First-principles data

Formula & Space group & Case & Functional & Result & observed \\
\hline
Mo2Ni3Au3 & Pmmn & on the lattice of Mo2Pd3Au3 & SOGGA11 & net magnetic moment 0.14 μB/atom & - \\
rhombohedral CsCl$_3$ & R-3m & - & r2SCAN & volume 49.3 Å³/atom & - \\
hexagonal HCoOCl & P6$_3$mc & spins up-down-up-down & LDA & largest spin moment on one atom 2.600 μB; energy relative to the parallel start 1.133 meV per Co atom & - \\
hexagonal InS & P6$_3$/mmc & - & DSH & computed band gap 1.93 eV & InS (orthorhombic, Pnnm): band gap = 2.11 eV (single crystal, 10 K, optical absorption) \\